SOGGA gives MgCuInSn (space group P3m1) a theoretical band gap of 0.00 eV.
HSE06 hybrid DFT gives trigonal Lu<sub>2</sub>O<sub>2</sub>Te (space group No. 164) (+0.5% biaxial strain parallel to (10-10)) a volume of 18.1 Å³ per atom.
PET-OMat-S (machine-learned potential) predicts that orthorhombic Si<sub>7</sub>C (space group No. 38) has a lowest optical phonon at the zone centre (negative if imaginary) of 85.63 cm⁻¹.
SevenNet-l3i5 (machine-learned potential) predicts that tetragonal Er<sub>2</sub>SbO<sub>2</sub> (space group No. 139) has a bulk modulus of 74 GPa.
DFT (PBEsol) predicts that K3MgZnBiO6 (space group C2) (remark: without LO-TO splitting) has a highest zone-center phonon frequency of 530 cm⁻¹.
r2SCAN meta-GGA gives Zn2GeSiBiSb3 (space group P1) a theoretical band gap of 0.15 eV.
WC predicts that rhombohedral Sn<sub>3</sub>SbO<sub>4</sub>F<sub>3</sub> (space group No. 146) has a hole mass (harmonic mean over directions) of 1.770 m_e.
SCAN+rVV10 gives zinc-blende GaN (space group No. 216) a theoretical band gap of 2.07 eV. In the lab, it shows a band gap of 3.3 eV (zincblende, low temperature).
PET-OMat-S (machine-learned potential) gives monoclinic Na<sub>2</sub>ZnSnSe<sub>2</sub>S<sub>2</sub> (space group No. 5) a shear modulus (Hill average) of 9.30 GPa, a Young's modulus (Hill average) of 25.51 GPa, a highest zone-centre vibration of the computed cell of 310.8 cm⁻¹, an energy of mixing from Na2ZnSnS4 and Na2ZnSnSe4 in the I-42m structure of 2.504 meV/atom, a Poisson's ratio (Hill average) of 0.372 and a longitudinal speed of sound in a polycrystal of 3.656 km/s.
r2SCAN meta-GGA gives rhombohedral Sr<sub>2</sub>AgCu (space group No. 160) a density of 4.234 g/cm³, a mean distance to the nearest neighbour of 2.937 Å, a lattice constant a of 4.504 Å, a lattice constant c of 23.22 Å and a mean distance from the Ag site to its 3 nearest neighbours of 2.601 Å.
r2SCAN meta-GGA gives monoclinic Mo<sub>3</sub>Ir (space group No. 10) a formation energy of 0.04 eV per atom.
r²SCANh gives fergusonite LaNbO<sub>4</sub> (space group No. 15) (+2% biaxial strain parallel to (010)) a theoretical band gap of 5.10 eV. Experimentally, unstrained LaNbO4 (monoclinic fergusonite, C2/c) has a band gap of 4.35 eV (powder, UV-vis diffuse reflectance).
r2SCAN meta-GGA gives Pt2CuZn (space group Pmmm) a formation energy of -0.41 eV per atom.
HSE06 hybrid DFT gives tetragonal Ti<sub>2</sub>Au (space group No. 140) a theoretical band gap of 0.00 eV.
HSE06 hybrid DFT gives HfMoCu (space group P4/nmm) a lowest optical phonon at the zone centre (negative if imaginary) of 73.38 cm⁻¹.
DFT (PBEsol) predicts that TaNbO2I4 (space group Cm) (remark: doubtful) has a mean electron effective mass of 0.50 electron masses.
DFT (PBEsol) predicts that cubic Rb<sub>2</sub>SrCdCl<sub>6</sub> (space group No. 225) has a formation energy of -1.90 eV per atom.
r2SCAN meta-GGA predicts that Cs2Te5 (space group C2/m) (remark: without LO-TO splitting) has a highest zone-center phonon frequency of 171 cm⁻¹.
r2SCAN meta-GGA predicts that Ba2ScAlO5 (space group Imma) has a theoretical smallest direct gap of 3.724 eV.
DFT (PBEsol) gives monoclinic MgSnPbAs<sub>2</sub> (space group No. 8) a volume of 24.8 Å³ per atom.
r2SCAN meta-GGA gives fluorite-type CoSi<sub>2</sub> (-1% biaxial strain parallel to (111)) a volume of 12.4 Å³ per atom. As measured, unstrained CoSi2 (Fm-3m) has a volume of 12.87 Å³/atom (diffraction).
SCAN gives Ta2WCN2 (space group Amm2) (remark: doubtful: it includes the strain energy of another functional's geometry) a formation energy of -0.87 eV per atom.
DFT (PBEsol) gives orthorhombic ordered Mg<sub>0.5</sub>Cd<sub>0.25</sub>Zn<sub>0.25</sub>Se (space group No. 25) a mean electron effective mass of 0.13 electron masses.
MACE-MPA-0 (machine-learned potential) gives cubic Co<sub>2</sub>AlSi (space group No. 225) (+1.6% biaxial strain parallel to (110)) (remark: without LO-TO splitting) a highest zone-center phonon frequency of 356 cm⁻¹.